Computed values

formula & symmetry & system & theory & remark & result & observed \\
\hline
Sr$_{4}$Sb$_{2}$O & #107 & +2.4% biaxial strain in the (001) plane & r²SCAN+D3(BJ)-ATM & - & mean electronic relative permittivity 7.136; long-wavelength refractive index (mean over directions) 2.671 & - \\
HfHgO$_{3}$ & #167 & - & SevenNet-l3i5 (machine-learned potential) & - & volume 13.3 Å³ per atom & - \\
HfWCu4 & F-43m & on the lattice of HfWZn4 & DFT-r2SCAN & doubtful & largest spin moment on one atom 1.503 μB & - \\
Nb$_{5}$Ti & #65 & - & DFT-PBEsol & - & elastic Debye temperature 257.7 K & - \\
tetragonal WO$_{3}$ & #130 & +1% biaxial strain in the (001) plane & MACE-MPA-0 (machine-learned potential) & doubtful & volume 14.6 Å³ per atom & unstrained WO3 (P4/ncc): volume 13.74 Å³/atom (diffraction) \\
V$_{2}$Sn$_{2}$CGe$_{3}$ & #25 & on the lattice of Sn2Si2CGe3 & DFT-PBEsol & - & mean distance to the nearest neighbour 2.304 Å; mean distance from the V site to its first shell of neighbours 2.254 Å & - \\
AuRb$_{2}$I & #160 & - & DFT-PBEsol & - & lowest optical phonon at the zone centre (negative if imaginary) 40.60 cm⁻¹; mean electronic relative permittivity 3.346; long-wavelength refractive index (mean over directions) 1.829; birefringence (extraordinary less ordinary index) 0.052 & - \\
Pt$_{2}$FeNb & #123 & - & LDA (VWN) & - & density of states within about 0.2 eV of the Fermi level 0.714 states/eV per atom; mean Fermi velocity 2.368 10⁵ m/s; spin polarisation near the Fermi level -75.12 %; largest spin moment on one atom 1.412 μB & - \\
AlTaB & #63 & on the lattice of MoAlB & DFT-HSE06 & - & density of states within about 0.2 eV of the Fermi level 0.257 states/eV per atom & - \\
PbFeMn$_{2}$ & #123 & - & DFT-PBEsol & - & lattice constant a 3.970 Å; lattice constant c 3.694 Å; density 10.64 g/cm³; mean distance to the nearest neighbour 2.711 Å; mean distance from Pb to its 12 nearest neighbours 2.743 Å & - \\
silver copper aluminum telluride (AgCuAl2Te4) & No. 82 & (100) biaxial strain, ε = +2% & GW (G₀W₀@HSE06) & - & theoretical smallest direct gap 2.182 eV & - \\
K2Li4BiSb & Pmm2 & -1.5% uniaxial strain along [001] & DFT-PBEsol & without LO-TO splitting & highest zone-center phonon frequency 385 cm⁻¹ & - \\
CrMoB$_{2}$ & #38 & - & DFT-PBEsol & - & volume 9.2 Å³ per atom & - \\
Cu$_{2}$RuSc$_{2}$ & #139 & - & DFT-r2SCAN & - & volume 15.5 Å³ per atom & - \\
Ir$_{2}$WSi$_{2}$ & #164 & - & DFT (LDA) & - & volume 14.4 Å³ per atom & - \\
ordered NbW$_{0.5}$Mo$_{4.5}$ & #71 & - & DFT-PBEsol & - & bulk modulus 268 GPa & - \\
stannite SnCdAg$_{2}$Se$_{4}$ & - & - & DFT-HSE06 & - & theoretical band gap 0.72 eV & - \\
InSb3STe3Se2 & Cm & - & optB88-vdW & doubtful: it includes the strain energy of another functional's geometry & energy of mixing from InSb3STe5 and InSb3SSe5 in the Cm structure -12.94 meV/atom & - \\
Li$_{3}$SbSe$_{4}$ & #121 & on the lattice of Li3SbS4 & DFT (LDA) & - & theoretical smallest direct gap 1.469 eV & - \\
Zr2FeRh & Cmmm & - & DFT-r2SCAN & - & density of states within about 0.4 eV of the Fermi level 0.653 states/eV per atom; spin polarisation near the Fermi level 18.25 %; highest zone-centre vibration of the computed cell 241.7 cm⁻¹; largest spin moment on one atom 1.752 μB & - \\
AlInMgO$_{4}$ & #160 & +2% uniaxial strain along [0001] & DFT-r2SCAN & - & energy relative to the unstrained cell 2.767 meV/atom; uniaxial stress, positive in tension 4.188 GPa & - \\
ScCo3Al4 & Im-3m & - & DFT-PBEsol & - & formation energy -0.24 eV per atom & - \\
Ru$_{5}$V & #65 & - & DFT-PBEsol & - & bulk modulus 314 GPa & - \\
AlPtZr & #189 & - & SOGGA & - & lowest optical phonon at the zone centre (negative if imaginary) 101.5 cm⁻¹ & - \\